Simulation summary

Compound; Space group; Case; Method; Result; experiment
ordered Ga₀.₅Al₀.₅N; R3̄m; ε = +2.25% along [0001], all other strain components zero; r²SCAN; calculated smallest direct gap 2.926 eV; -
SrCa2O3; P-3m1; at 3 GPa; r²SCAN; calculated smallest direct gap 4.197 eV; -
TeO₃ (tellurium(VI) oxide); P6₃22; -; HSE06; calculated smallest direct gap 2.080 eV; -
Ge₂Si; Imm2; -; HSE06; calculated smallest direct gap 1.649 eV; -
ordered PbZnS₁.₅Te₀.₅; P3m1; -; PBE0; calculated smallest direct gap 2.249 eV; -
silver mercury indium selenide (AgHg₂InSe₄); I4̄2m; -; HISS; "calculated smallest direct gap 0.768 eV; hole mass (harmonic mean over directions) 0.180 m_e"; -
F₆NO₂P; C2/m; at a pressure of 1 GPa; HSE06+D3; calculated smallest direct gap 5.866 eV; -
RbNa2Bi; Fm-3m; -; HSE06; calculated smallest direct gap 0.405 eV; -
M'-yttrium orthotantalate; -; +2% (100) biaxial strain; HSE06; calculated smallest direct gap 6.043 eV; unstrained YTaO4 (C2/c): optical gap 5.0 eV (single crystal, absorption edge from Tauc plots of polarized transmittance)
TlPS2Se2; P1; -; LDA (VWN); calculated smallest direct gap 1.006 eV; -
C₃N₆Y₂; C2/m; -; MS1; calculated smallest direct gap 3.084 eV; -
calcium lanthanum tantalum oxide (Ca₂LaTaO₆); C2/m; -; HSE12; calculated smallest direct gap 5.617 eV; -
Ge₂NbO₈Sc; I4̄m2; -; HSE06; calculated smallest direct gap 5.066 eV; -
scandium aluminum nitride (Sc₂AlN₃); Pmmn; -; HSE06; "calculated smallest direct gap 1.526 eV; hole mass (harmonic mean over directions) 0.389 m_e"; -
B₄P₃Sb; Amm2; -; MN15; calculated smallest direct gap 2.726 eV; -
AsCdNTh; R3̄m; ε = +1.5% along [112̄0], all other strain components zero; revPBE0+SOC; "calculated smallest direct gap 1.793 eV; energy relative to the unstrained cell 2.258 meV/atom; uniaxial stress, positive in tension 2.263 GPa"; -
ordered Hg₀.₂Zn₀.₈S; I4̄; -0.8% (001) biaxial strain; HSE06; calculated smallest direct gap 2.574 eV; -
Al2TeSe; P-6m2; -; r2SCAN+D4; calculated smallest direct gap 1.722 eV; -
GeSiC2; P-6m2; -; HSE06+D3(BJ); calculated smallest direct gap 2.435 eV; -
ordered Na₂CuP₀.₅Sb₀.₅; Amm2; -; HSE12s; "calculated smallest direct gap 1.363 eV; hole mass (harmonic mean over directions) 0.545 m_e"; -
rutile GeO2; P42/mnm; +3.6% shear strain between [001] and [100]; r²SCAN; calculated smallest direct gap 2.503 eV; unstrained GeO2 (rutile, P42/mnm): band gap 4.6 eV (single crystal, spectroscopic ellipsometry)
ordered Ge₀.₂₅Si₀.₇₅; P2/m; -1% (010) biaxial strain; HISS; "calculated smallest direct gap 0.964 eV; energy relative to the unstrained cell 3.055 meV/atom; mean in-plane stress, positive in tension -2.423 GPa"; -
In2Ga4PSb5; P3m1; on the lattice of In2Ga4PAs5; HSE06; calculated smallest direct gap 0.346 eV; -
Hf₂PtSSe₃Te₂; Cm; +1% (001) biaxial strain; OFR2; calculated smallest direct gap 0.600 eV; -